| crystal | space group | system | functional | remark | result | experiment |
|---|---|---|---|---|---|---|
| Bi3SbTe6 | - | sheet, under an in-plane biaxial strain of +1.2% | DFT (PBEsol) | - | mean nearest-neighbour (NN) spacing 3.048 Å; out-of-plane distance between the outermost atoms 7.387 Å; distance from antimony to the closest atom in its first coordination shell 2.950 Å; d_max from Sb to its first coordination shell 3.198 Å | - |
| ZnSnAs2 | P-4m2 | - | PET-OMat-S (machine-learned potential) | without LO-TO splitting | top zone-centre optical mode 222 cm⁻¹ | - |
| InScO3 | R32 | - | DFT (PBEsol) | without LO-TO splitting | top zone-centre optical mode 604 cm⁻¹ | - |
| NiFe | P-6m2 | - | DFT (PBE) | - | volume per atom 11.3 Å^3/atom | NiFe (P4/mmm): volume = 11.49 Å³/atom (diffraction) |
| MgSnS2 | P4/nmm | at 6 gigapascals | r2SCAN+rVV10 | - | cell length a 4.788 Å; lattice constant c 7.325 Å; ρ 4.096 g/cm^3; mean nearest-neighbour (NN) spacing 2.554 Å; distance from magnesium to the closest atom in its first coordination shell 2.446 Å; d_max from Mg to its first coordination shell 2.446 Å | - |
| cubic ZrO2 | - | - | WC | - | volume per atom 10.9 Å^3/atom | volume = 11.34 Å³/atom (diffraction) |
| RhCo4Ni | P3m1 | at 6 gigapascals | DFT (PBEsol) | - | net magnetization 1.25 μ_B/atom | - |
| rock-salt NaBr | Fm-3m | - | DFT (PBE) | - | ρ 3.107 g/cm^3; mean nearest-neighbour (NN) spacing 3.018 Å; cell length a 6.036 Å; average Br-site bond length (6 nearest neighbors) 3.018 Å | density = 3.203 g/cm³ (rock salt, 298 K, X-ray density), a = 5.96 Å (cubic, single crystal) |
| bcc Sb | - | - | PBE+D3(BJ) | - | ρ 7.859 g/cm^3; mean nearest-neighbour (NN) spacing 3.221 Å; cell length a 3.719 Å; closest interatomic contact involving antimony 3.221 Å | Sb (alpha (grey), rhombohedral, R-3m): density = 6.68 g/cm³ (298 K) |
| B13Si2 | R-3m | - | PET-OMAD-S (machine-learned potential) | - | bulk modulus B0 141 GPa | - |
| Hf4FeP | P4/mcc | - | DFT (PBE) | - | maximum spin magnetic moment on a single atom 0.000 μB | - |
| K2Zn6O7 | P4_2/mnm | biaxially strained by -0.8% in the (001) plane | DFT (r2SCAN) | doubtful | direction-averaged hole mass mh (harmonic mean) 1.424 m_e | - |
| Ba3TaTi2O9 | P4/mmm | - | SevenNet-l3i5 (machine-learned potential) | - | minimum optical phonon frequency ω_min at the Γ point (imaginary modes negative) 61.53 cm⁻¹ | - |
| LiPF6 | R-3 | biaxially strained by +1% in the (0001) plane | PBE+D4 | - | strain energy Es -0.224 meV/atom; ⟨σ∥⟩ (tension positive) 0.341 GPa | - |
| BiMnO3 | P4mm | - | rev-vdW-DF2 | - | net magnetization 0.77 μ_B/atom | BiMnO3 (phase not stated): saturation moment per atom = 0.72 μB (bulk, low temperature, per perovskite unit cell) |
| MgO | P4/mmm | - | rev-vdW-DF2 | - | computed Eg 1.82 eV | MgO (Fm-3m): band gap = 7.6 eV |
| GaAlN2 | P3m1 | +2% uniaxial strain along [1-100], other dimensions held | GLLB-SC | - | electron band mass 0.25 m_e | - |
| stannite Cu2ZnGeS4 | - | - | PET-MAD-S 1.6 (machine-learned potential) | - | formation energy per atom -0.59 eV per atom | - |
| ordered Zr0.25Ti0.75Si | Pm | - | DFT-LDA | - | volume per atom 15.0 Å^3/atom | - |
| CdFeSe2 | Cm | +3% shear strain between [001] and [010] | DFT (PBEsol) | - | maximum spin magnetic moment on a single atom 2.960 μB; strain energy Es 0.857 meV/atom; shear stress 0.413 GPa | - |
| TiO2-II | - | ε_[010] = +2%, uniaxial | Buckingham (force field) | - | volume per atom 10.1 Å^3/atom | unstrained TiO2 (P42/mnm): volume = 10.41 Å³/atom (diffraction) |
| ordered Hf0.5Ti0.5S2 | I-4m2 | at 5 gigapascals | DFT (PBE) | - | volume per atom 19.9 Å^3/atom | - |
| GeSiCSn | Pmm2 | - | DFT (PBEsol) | - | DOS near EF (about ±0.2 eV) 0.292 states/eV per atom | - |
| ZnO | P4/mmm | biaxially strained by -1% in the (001) plane | LDA+U | - | volume per atom 13.2 Å^3/atom | unstrained ZnO (P63mc): volume = 11.90 Å³/atom (293 K, diffraction) |
| IrMoS4 | - | sheet | DFT-LDA | doubtful | work function φ 4.87 eV | - |
| ordered Sn0.25Si0.75 | R3m | ε_[0001] = +1.5%, uniaxial | PBEsol0 | doubtful: it includes the strain energy of another functional's geometry | strain energy Es 2.879 meV/atom | - |
| In3AlN4 | Pm | -0.75% biaxial strain in the (100) plane | GFN1-xTB (tight binding) | - | strain energy Es 0.849 meV/atom; ⟨σ∥⟩ (tension positive) -1.148 GPa | - |
| CsCl-type CoSi | Pm-3m | - | DFT (PBEsol) | - | volume per atom 10.4 Å^3/atom | - |
| Co9Mn5 | P3m1 | - | PET-OMat-S (machine-learned potential) | - | volume per atom 10.5 Å^3/atom | - |
| NbSnSe2Te2 | P2/m | (001)-plane biaxial strain: -4.5%, cell clamped out of plane | PBE+D3(BJ) | - | DOS near EF (about ±0.2 eV) 0.398 states/eV per atom; strain energy Es 38.85 meV/atom; ⟨σ∥⟩ (tension positive) -5.980 GPa | - |
| Cd3ZnSe4 | P-43m | - | DFT (PBE) | - | ρ 5.287 g/cm^3; mean nearest-neighbour (NN) spacing 2.574 Å; cell length a 6.088 Å; average Se-site bond length (4 nearest neighbors) 2.638 Å | - |
| 24R-SiC | R3m | uniaxial ε_[11-20] = +1.5%, ε⊥ = 0 | Vashishta (force field) | - | strain energy Es 2.840 meV/atom; uniaxial stress (+ tensile, − compressive) 5.742 GPa | - |